DFT (PBEsol) predicts that a gold dopant on a bismuth site in eulytine (bismuth orthosilicate) (1 in 8) has a computed E_LUMO − E_HOMO of 1.510 eV. r²SCAN+SOC gives a magnesium dopant on a niobium site in Nb2C (diniobium carbide) (space group P-3m1, no. 164) (1 in 18) (remark: doubtful: it includes the strain energy of another functional's geometry) an energy of substitution of 1.83 eV. DFT-LDA gives a neutral Cu vacancy in MnPdCu4 (space group F-43m) (24-atom cell, from the pure elements) (remark: doubtful: it includes the strain energy of another functional's geometry) a formation energy E_f of 1.15 eV. DFT-LDA predicts that Sr2Au3Ga (space group Pmm2, no. 25) has a density of states N(E) averaged over approximately EF ± 0.4 eV of 0.519 states/eV per atom. DFT (PBEsol) gives Ag2CdSiS2Se2 (space group P1, no. 1) an atomic volume of 23.1 Å³ per atom. HSEsol predicts that wolframite-type magnesium tungstate (space group P2/c, no. 13) has a computed largest energy gap near the Fermi level of 4.704 eV and a computed E_LUMO − E_HOMO of 4.704 eV. In experiments on it, the optical gap is 4.17 eV (at an unstated temperature, by ultraviolet–visible spectroscopy, on a sample made by solid-state reaction). MS0 gives GeSi5 (100) (space group Pmn21, no. 31) (7.7 Å film, hydrogen-capped) (remark: doubtful: it includes the strain energy of another functional's geometry) a surface formation energy with respect to the bulk and H2 molecules of -0.039 J/m^2. rVV10 gives a two-dimensional structure of TiTe5 (space group Cmcm, no. 63) (2 layers) (remark: doubtful) an E_vac − EF of 4.64 eV. vdW-DF-C09 predicts that a niobium dopant on a titanium site in AlB2-type titanium diboride (6.25% Nb) has a density of states N(E) averaged over approximately EF ± 0.4 eV of 0.164 states/eV per atom. r2SCAN meta-GGA predicts that Y substituting for Zr in ZrTaCo4 (space group F-43m) (1 in 4) has a density of states N(E) averaged over approximately EF ± 0.4 eV of 1.008 states/eV per atom, a degree of spin polarisation around EF of -0.51 %, a total spin moment ms of the cell of 19.22 Bohr magnetons and a largest local magnetic moment (spin contribution) of 1.460 Bohr magnetons. rev-vdW-DF2 predicts that the (11-20) surface of RbLiTeCl6 (space group P312) (9.9 Å film) (remark: doubtful: it includes the strain energy of another functional's geometry) has a specific surface energy of 0.34 J/m^2. r2SCAN meta-GGA gives Co3Si2 (space group P-3m1, no. 164) a lattice parameter along the a axis of 3.734 Å and a c lattice constant of 4.656 Å. DFT (PBEsol) gives YNiCu (space group Pmma, no. 51) a bulk modulus K of 98 GPa. r2SCAN meta-GGA gives ZrIrAs (11-20) (space group P-6m2, no. 187) (4.3 Å film) a specific surface energy of 1.68 J/m^2. AM05 gives TiIrCoAl (space group F-43m, no. 216) a density of states N(E) averaged over approximately EF ± 0.4 eV of 0.569 states/eV per atom, a degree of spin polarisation around EF of 29.80 % and a largest local magnetic moment (spin contribution) of 0.920 Bohr magnetons. BEEF-vdW gives neutral interstitial gallium in ordered BaIn2.5Ga1.5 (space group P-4m2, no. 115) (30-atom cell) a density of states N(E) averaged over approximately EF ± 0.4 eV of 0.353 states/eV per atom. DFT (PBEsol) gives a zinc dopant on a germanium site in Mo4GaGeC2 (space group P-6m2, no. 187) (1 in 4) an energy of substitution of 0.23 eV. optB88-vdW predicts that BaAg2HfSe4 (001) (space group I222, no. 23) (12.7 Å film) (remark: doubtful: it includes the strain energy of another functional's geometry) has a specific surface energy of 0.39 J/m^2. BEEF-vdW predicts that Mn2Co4SiGe (space group P4/mmm, no. 123) has a magnetic moment per atom of 1.25 μB/atom. HSE06 hybrid DFT gives Sc5Co (100) (space group C2/m, no. 12) (5.1 Å film) (remark: doubtful: it includes the strain energy of another functional's geometry) a specific surface energy of 1.18 J/m^2. r²SCAN+SOC predicts that ZnMoN2 (11-20) (space group P63mc, no. 186) (7.2 Å film) has an ionization potential of 3.99 eV. DSH predicts that CsScS2 (space group R-3m, no. 166) has a computed largest energy gap near the Fermi level of 3.326 eV and a computed E_LUMO − E_HOMO of 3.326 eV. vdW-DF-cx gives Sn3Se4 (space group R-3m) a density of states N(E) averaged over approximately EF ± 0.2 eV of 0.469 states/eV per atom. DFT (PBEsol) gives a neutral Ta-on-Al antisite (next to 8 Al, 1 Nb, 1 Ta and 2 W) in TaNbWAl9 (space group Fmm2) (36-atom cell) a density of states N(E) averaged over approximately EF ± 0.4 eV of 0.294 states/eV per atom.